1. tetragonal V2Mn3Al (P4/mmm): GGA-PBEsol magnetic moment 0.28 μB/atom
2. Li2Cd2PBi (R3m): SevenNet-l3i5 (machine-learned potential) (remark: without LO-TO splitting) maximum zone-center phonon frequency (no LO-TO splitting) 304 1/cm
3. Zr4RuPd (P4/mmm): SevenNet-0 (machine-learned potential) modulus of rigidity (Hill average) 14.01 GPa, polycrystalline Young's modulus (Hill) 40.49 GPa, c11 159.2 GPa, c12 129.0 GPa, c13 105.7 GPa, c33 131.2 GPa
4. YRhTe (F-43m): r2SCAN meta-GGA ΔE_f -1.26 eV atom⁻¹
5. orthorhombic IrBiTe (Pca2_1): r2SCAN0 calculated energy gap 1.54 eV
6. orthorhombic TeO2 (Pmc2_1): PET-OMat-S+D3(BJ) (machine-learned potential) (remark: without LO-TO splitting) maximum zone-center phonon frequency (no LO-TO splitting) 752 1/cm [measured: TeO2 (P43212): highest zone-centre phonon 786 cm⁻¹ (single crystal, 85 K, Raman scattering)]
7. Au3Zn2 (C2/m): HSE06 hybrid DFT V/N 16.2 Å^3/atom
8. orthorhombic Ga5AlAs4Sb2 (Pmm2): r2SCAN meta-GGA (remark: without LO-TO splitting) maximum zone-center phonon frequency (no LO-TO splitting) 349 1/cm